DFT results

one Ru adatom on strained Rh(111) (εxx = εyy = +3%) by transition-state theory on PBEsol (remark: not checked against measurements; functionals disagree on its spin) => hopping rate per path in the easiest direction at 25 °C 16000 s⁻¹, hopping rate per path in the easiest direction at 100 °C 790000 s⁻¹, hopping rate per path in the easiest direction at 250 °C 6.9e+07 s⁻¹, hopping rate per path in the easiest direction at 400 °C 8.2e+08 s⁻¹
α-Al2O3 (0001) (hydroxylated, bridging OH: 15.3 nm⁻²), surface O atom (bonded to H and 2 Al, and to Ga of the adsorbate; donating 2 H bonds to O; level with the adsorbate-free surface's top heavy atom) beside intact adsorbed GaF3, coverage 0.73 per nm² by PBEsol ΔSCF on r2SCAN+rVV10 geometries (remark: its lab check passed, but had no case like this) => O 1s core-electron binding energy (CEBE) from the adsorbate-free substrate's vacuum level on a scale anchored to one measured line 536.96 eV, ΔEB(O 1s) relative to the substrate line 2.62 eV
overlayer of H atoms on ε-TaN(10-11) (N termination), 1.12 nm² cell by rev-vdW-DF2 (remark: not checked against measurements) => average formation energy per adsorbate at a coverage of 23.2 nm⁻², relative to gas-phase H2 -0.35 eV
interstitial H near the interface of amorphous Al2O3 on amorphous In3GaZn2O8, 3.3 Å into the amorphous In3GaZn2O8 from interface 2, bonded to 1 O at charge +1, bonded to 1 In + 1 Zn at charge -1 by HSE06 hybrid DFT (remark: one site in one model; shallow levels aren't counted) => stable charge state across the a-In3GaZn2O8 band gap 1 e
a-Si3N4 with 4.3 NH2/nm² and 4.3 NH/nm², reaction Ru(tmm)(CO)3 → Ru(tmm)(CO)2* + CO (Ru(tmm)(CO)3 = tricarbonyl(trimethylenemethane)ruthenium) at a full inhibitor layer of butyltrihydroxysilane (bound by Si(nBu)(OH)3 + NH2* → SiC4H11O3* + NH3; 3.4 per nm²), 1.16 nm² cell, gas at 10 Pa by transition-state theory on rev-vdW-DF2//r2SCAN+rVV10 (remark: not checked against measurements; from a constrained structure, not a true saddle; its edge-sharing tetrahedra may be unusually reactive; one patch of a glass that a learned potential made; the slab has a lower form; with estimated vibrations) => log10[k(250 °C)/s⁻¹] for the adsorbed precursor state reacting -31.4
charge-compensated Ga/Sc co-doped polar orthorhombic ZrO2 (Pca2_1) with Ga on 3.12% and Sc on 3.12% of cation sites and vacancies on 1.56% of O sites, stress-free, one quasi-random Zr30GaScO63 cell by HSE06 hybrid DFT (remark: not checked against measurements) => calculated band gap (counting any defect levels) 5.12 eV
α-quartz SiO2 in P3_221, (C_O + C_O) complex, charge +1, spin 1/2, about C1 symmetry, nucleus: C with 1 C at 1.30 Å and 2 Si at 1.82 to 1.88 Å, part of the defect, 1.3 Å from the atom with the most spin by HSE06 hybrid DFT (remark: this charge is never the stable one) => ¹³C Fermi contact term a -16.3 MHz, ¹³C anisotropic hyperfine parameter b (A∥ = a + 2b) 24.6 MHz, integrated spin magnetization in the atom's Voronoi volume 0.220 electrons, s-projected spin magnetization within the atom's PAW sphere 0.001 electrons, p-orbital spin population in the atom's PAW sphere 0.103 electrons
Ru(0001), with a quarter layer of O in hcp hollows (2×2), Zn atom (in C2H5Zn; bonded to C, and to 3 Ru of the surface) of the adsorbed product of the step ZnEt2 → ZnEt* + Et*, coverage 0.99 per nm² by RPBE ΔSCF on r2SCAN+rVV10 geometries (remark: not checked against measurements; the product may have lower forms) => core-level Zn 2p3/2 binding-energy shift (relative to Zn bonded to 2 C in gaseous ZnEt2, after adding the adsorbate-free surface's work function) -2.16 eV
splitting of the silicon model compound SiH2(OH)-SiH2SiH3 at the Si-Si bond by the F⁻ anion in water, 3 further explicit waters, etchant at 1 mol/L, associative path by DLPNO-CCSD(T)/CBS//B3LYP-D4 plus ωB97M-V/SMD solvation (remark: this method missed its lab check) => product-complex free energy at 25 °C, referenced to the free reactants -59.3 kJ mol⁻¹
Hf0.5Zr0.5O2:Ti (Pca2₁, Ti on 6.25% of cation sites), (001) film at +1% biaxial strain, one quasi-random Hf15Zr15Ti2O64 cell, uniform polarization reversal with the polar and spacer layers swapping roles by r2SCAN+rVV10 (remark: this method missed its lab check; real films switch at far lower fields) => ideal coercive field from the steepest point of the switching energy profile, forward 22.9 MV/cm, backward-switching intrinsic Ec, from the steepest gradient of the energy–polarization path 22.5 MV/cm
an isolated pair of neutral Zn and Ga atoms, lowest electronic state found, spin-unrestricted by scalar-relativistic r2SCAN => mean-square total spin ⟨S²⟩ at a distance of 1.2 Å 3.76, mean-square total spin ⟨S²⟩ at a distance of 1.3 Å 3.76, mean-square total spin ⟨S²⟩ at a distance of 1.4 Å 3.76, mean-square total spin ⟨S²⟩ at a distance of 1.5 Å 0.76, mean-square total spin ⟨S²⟩ at a distance of 1.6 Å 0.76, mean-square total spin ⟨S²⟩ at a distance of 1.8 Å 0.76
amorphous indium gallium oxide with an atomic In:Ga ratio of 1:1, Ga atom (neighbours O at 1.85, 1.85, 1.93 and 1.96 Å; nearest metal In at 3.05 Å; 1.97 Å from the defect) at an O vacancy holding one H (charge 0; as H on metal; the missing O was bonded to 1 In and 2 Ga; nearest metals In at 1.6 Å, Ga at 2.0 Å, Ga at 2.7 Å, Ga at 3.5 Å and In at 3.7 Å) by LAK on r2SCAN geometries (remark: not checked against measurements; a learned potential made the glass; the isotropic part lacks core polarization; this form is never the stable one in HSE06) => isotropic hyperfine coupling a_iso of gallium-69 78.0 MHz, ⁶⁹Ga hyperfine tensor eigenvalue closest to zero 58.0 MHz, principal ⁶⁹Ga HFCC (middle in magnitude) 61.0 MHz, ⁶⁹Ga HFC tensor principal value of greatest magnitude 115 MHz
decomposition of adsorbed CH3NH to adsorbed CH3 and adsorbed NH on Si/Ti-terminated Ti5Si3(0001) by optB88-vdW//rev-vdW-DF2 (remark: the same calculation in rev-vdW-DF2 missed its lab check; the program warned about an electronic state) => ETS − EIS, with the adsorbed reactant as initial state 0.82 eV
N-for-O substitution in amorphous In-Zn oxide with 5 In to every 1 Zn, at an O site originally bonded to In at 2.06 Å, In at 2.13 Å, In at 2.24 Å by HSE06 (relaxed in HSE06) (remark: a learned potential made the glass; not checked against measurements, and a related check on crystals missed; one site in one model; includes a lasting rearrangement of the glass) => correlation energy U including structural relaxation -0.10 eV
adsorbed CCHCH2CHC on Ir(111) by rev-vdW-DF2 => shortest C–Ir bond length between adsorbate and surface 1.99 Å, r_max(C–C), adsorbate-internal bonds 1.51 Å, r_max(C–H), adsorbate-internal bonds 1.11 Å
gaseous TeO(OH), name: hydroxooxotellurium by PBE0-D3(BJ)//ωB97X-D3(BJ) (remark: not checked against measurements) => IP_vert 8.91 eV, ionization energy (adiabatic) 8.82 eV, EA (vertical) 1.32 eV, EA (adiabatic) 1.58 eV, vertical detachment energy of the anion 1.71 eV
a-HfO2 (6.7 OH/nm²), reaction [CHO2]* + HfCp(NMe2)3 → NMe2* + [CHO2]Hf(C5H5)(NMe2)2* (HfCp(NMe2)3 = (cyclopentadienyl)tris(dimethylamido)hafnium) at a full inhibitor layer of HCOOH (bound by HCOOH + OH* → CHO2* + H2O; 6.7 per nm²), less one molecule per cell,, 1.19 nm² cell, gas at 10 Pa by transition-state theory on HSE06-D3(BJ)//r2SCAN+rVV10 (remark: not checked against measurements; from a constrained structure, not a true saddle; one patch of a glass that a learned potential made; the product can fall back, so it assumes a further step that takes 1 s; the top may be a constrained point on the way into the layer; with estimated vibrations) => log10 of the net rate per site in s⁻¹ at 150 °C, ignoring competing reactions -5.3, log10 of the net rate per site in s⁻¹ at 250 °C, ignoring competing reactions -8.2, log10 of the net rate per site in s⁻¹ at 350 °C, ignoring competing reactions -10.1
gas-phase DI process e⁻ + CHF2CN → 2e⁻ + CHF2⁺ + CN, parent molecule: difluoroacetonitrile by CCSD(T)//ωB97X-D3(BJ) => 0 K thermochemical threshold energy 13.46 eV
Si(110), with one H on each top Si atom, band of the bend of SiH bonded to three Si (4 modes per cell) at the reacting site after the step Si-H* + SiMe3(NMe2) → Si-SiMe3* + HNMe2, 1.3 nm² cell by r2SCAN+rVV10 (remark: not checked against measurements; this method's intensities are noisy on Si and Ge, and weak ones by twofold or more; the product may have lower forms) => infrared band strength per cell for out-of-plane polarisation 1.1 km/mol
bare monoclinic ZrO2(-111), ordered monolayer of the carboxylic acid C11H5F17O2 (R-COOH → RCOO* + H*, R = 1H,1H,2H,2H-perfluorodecyl, H* on a surface anion), 2.25 molecules per nm², 1 per cell by rev-vdW-DF2 => number of gauche dihedrals in the tail chains 0 per cell, average number of bonds to the surface 2 per molecule, mean O_ads–Zr_surf bond length 2.22 Å
TlLi3 in Fm-3m by DFT (PBEsol) => a-axis lattice constant 6.588 Å; vs experiment: a = 6.671 Å (diffraction)
Al in Fm-3m, randomly located nitrogen interstitial defects (N_i), 12.0 per 100 lattice sites by r2SCAN on PBEsol geometries => rough proportion of the projected density of states (PDOS) at the Fermi energy due to aluminum 86 %, rough proportion of the projected density of states (PDOS) at the Fermi energy due to nitrogen 14 %
amorphous InGaZnO4, O atom (bonded to 3 In; 3.45 Å from the defect) at an O vacancy (charge 0; the missing O was bonded to 3 In and 1 Zn; nearest metals Zn at 1.6 Å, In at 1.6 Å, In at 2.3 Å, In at 2.5 Å and Ga at 3.6 Å) by HSE06 on r2SCAN geometries (remark: such values missed their lab check; a learned potential made the glass) => ¹⁷O quadrupolar coupling constant C_Q 5.29 MHz
wurtzite AlN in P6_3mc, P_Al defect, charge 0 by r2SCAN meta-GGA (remark: such values missed their lab check, which had only other elements) => initial-state Al 2p core-level binding energy shift relative to the pristine crystal, averaged over 3 atoms at 3.1 Å from the defect center (lower value of 2 inequivalent site types at that distance) 0.14 eV, mean Al 2p BE shift vs. defect-free bulk in the initial-state approximation (6 atoms 3.1 Å from the defect centre, higher-valued of 2 groups at this distance) 0.42 eV, initial-state Al 2p BE shift vs. pristine bulk (one atom, 3.2 Å from defect center) -0.40 eV, initial-state Al 2p BE shift vs. pristine bulk (one atom, 4.8 Å from defect center) -0.32 eV
4H-SiC, (B_C + H_i) complex, 4H polytype, charge -1, spin 1/2, on the quasi-cubic site of C, about Cs symmetry, nucleus: B with 1 H at 1.31 Å and 4 Si at 1.93 to 1.99 Å, part of the defect, 1.31 Å from the atom with the most spin by DD-PBE0 on HSE06 geometries (remark: this charge is never the stable one) => CQ(¹¹B) 1.13 MHz, integrated spin magnetization in the atom's Voronoi volume 0.078 electrons
substitutional Al atom occupying the Hf site at the (011) wall between head-to-tail 90° domains in polar orthorhombic HfO2 (Pca21), a twin that exchanges b and c, by the operation (a,c,b), charge -1, defect at (0.5, 0.5, 0) of the non-polar parent's cell, one defect per 74 Å² of wall, wall moving with oxygen staying in its cation tetrahedron by PBEsol on r2SCAN+rVV10 geometries (remark: not checked against measurements; the periodic cell distorts the wall's potential step; the wall slides freely from some places; only estimated from the clean wall's barrier; uncorrected for its images' field, which can attract the wall) => highest overall energy barrier for domain-wall motion past the defect in the easier direction 0.256 eV, overall barrier to wall passage through the defect, higher-barrier direction 0.285 eV
the gas-phase dissociation Pd(acac)⁻ → Pd⁻ + acac, acac: acetylacetonato by ωB97M-V//ωB97X-D3(BJ) (remark: not checked against measurements) => 0 K dissociation energy 3.01 eV
Cu in Fm-3m, substitutional-interstitial Mg-H pair (Mg on the Cu site), 108-site supercell, 4.01 Å apart, sharing 1 host neighbour, H beside 6 Cu by RPBE on rescaled r2SCAN geometries (remark: not checked against measurements) => binding energy Eb (positive values indicate an attractive interaction) 0.002 eV
CaRu2Ge2 in I4/mmm, r2SCAN structure by LAK => ballistic conductance per unit area across the (001) plane 0.189 ×10¹⁵ S/m², ballistic conductance per unit area across the (100) plane 0.350 ×10¹⁵ S/m², ballistic conductance per unit area across the (110) plane 0.340 ×10¹⁵ S/m², ballistic conductance per unit area across the (101) plane 0.341 ×10¹⁵ S/m², ballistic conductance per unit area across the (111) plane 0.337 ×10¹⁵ S/m²
GaMe3 adsorbed on fluorinated β-Ga2O3(010), with 2.9 terminal F and 8.7 bridging F per nm², coverage 0.73 per nm², intact by r2SCAN+rVV10 (remark: partly dissociated, with a bond stretched by over 18%; the surface is metastable, as it has a lower form; at best metastable, as a reacted form is lower in r2SCAN+rVV10) => deformation energy of the substrate 1.45 eV, ΔE_def of the adsorbate 2.07 eV, adsorbate-surface interaction energy relative to the deformed fragments -4.88 eV, dispersion component of the adsorption energy from the nonlocal correlation functional -0.41 eV
neutral Si–N bond hydrolysis in Si(CH3)3–NHSiH3 (SiCN cluster model) in water, 3 further explicit waters, in pure water, direct path with no adduct by ωB97M-V/SMD//B3LYP-D4 (remark: this method missed its lab check) => G_rel of the reactant complex (RC) at 25 °C, with the infinitely separated reactants set to zero 19.5 kJ mol⁻¹, activation free energy with respect to the isolated reactants at 25 °C (Si–N scission with Si–O formation and H transfer) 120.8 kJ mol⁻¹, product-complex free energy at 25 °C, referenced to the free reactants -12.0 kJ mol⁻¹
HfSiO4 in I41/amd, P on Si's site, charge 0, spin 1/2, about C2 symmetry, nucleus: Hf with 8 O at 2.11 to 2.28 Å, 3.72 Å from the atom with the most spin, mean of 2 alike by PBEsol on HSE06 geometries (remark: this charge is never the stable one) => integrated spin magnetization in the atom's Voronoi volume 0.008 electrons